## monoclinic Ta2Se3 (P21/m, #11), +2.4% biaxial strain in (100), no Poisson relaxation
MACE-MPA-0 (machine-learned potential) results
remark: without LO-TO splitting
highest zone-center phonon frequency: 236 cm⁻¹

## tetragonal TiPd5Zn (P4/mmm, #123)
PET-OMat-S (machine-learned potential) results
formation energy: -0.48 eV per atom

## Co2Fe (C2/c)
PET-OMat-S (machine-learned potential) results
lowest optical phonon at the zone centre (negative if imaginary): 126.0 cm⁻¹

## rhombohedral CsBaF3 (R3c, #161)
PBE0+SOC results
lowest optical phonon at the zone centre (negative if imaginary): 46.42 cm⁻¹

## cubic CuAuSn (F-43m, #216)
HSE06 results
bulk modulus: 91 GPa

## CsTlCu2BrCl3 (P1)
HSE06 results
remark: doubtful: it relaxed to a cell whose proportions differ from the given one's by over 8%
highest zone-centre vibration of the computed cell: 387.1 cm⁻¹
energy of mixing from CsTlCu2Cl4 and CsTlCu2Br4 in the I222 structure: -0.034 meV/atom

## orthorhombic NbVPd8 (Cmmm, #65)
HSE06 results
formation energy: -0.26 eV per atom

## monoclinic Al4N2PSb (Pm, #6)
MGGAC results
density of states within about 0.2 eV of the Fermi level: 0.105 states/eV per atom

## YCo4Ga (F-43m), -1% uniaxial strain along [001]
SCAN results
density of states within about 0.2 eV of the Fermi level: 0.967 states/eV per atom
spin polarisation near the Fermi level: -45.59 %
largest spin moment on one atom: 1.710 μB
experiment: unstrained YCo4Ga (alloy, P6/mmm): ordered moment = 1 μB (for Co, 293 K, neutron powder diffraction)

## tetragonal Ag3Sc2Au2Zn (P-4m2, #115)
r2SCAN+SOC results
remark: doubtful: it includes the strain energy of another functional's geometry
formation energy: -0.43 eV per atom

## rhombohedral In2Al3N5 (R3m, #160), P = 15 GPa
PBEsol results
remark: doubtful
mean electronic relative permittivity: 5.737
long-wavelength refractive index (mean over directions): 2.395

## monoclinic CuAgBi2O4 (C2/m, #12)
PBEsol results
mean electron effective mass: 0.33 electron masses

## rhombohedral NaRb4NBr2 (R-3m, #166)
r²SCAN results
density of states within about 0.2 eV of the Fermi level: 0.607 states/eV per atom

## tetragonal LaCuSn3 (I4mm, #107)
r²SCAN results
density of states within about 0.2 eV of the Fermi level: 0.414 states/eV per atom
Drude plasma energy (mean over directions): 5.299 eV
Drude plasma energy (in the basal plane): 6.211 eV
Drude plasma energy (along c): 2.659 eV
resistivity times mean free path, ρλ (mean over directions): 15.35 10⁻¹⁶ Ω m²
resistivity times mean free path, ρλ (in the basal plane): 11.62 10⁻¹⁶ Ω m²

## TiMoTe4 (Pmmn), on the lattice of ZrMoTe4
SCAN+rVV10 results
density of states within about 0.4 eV of the Fermi level: 0.650 states/eV per atom

## rhombohedral Ga3BP4 (R3m, #160)
PBEsol results
elastic constant C13: 46.90 GPa
elastic constant C33: 219.6 GPa
elastic constant C44: 54.68 GPa
Poisson's ratio (Hill average): 0.241
Vickers hardness (empirical estimate): 9.055 GPa
longitudinal speed of sound in a polycrystal: 6.641 km/s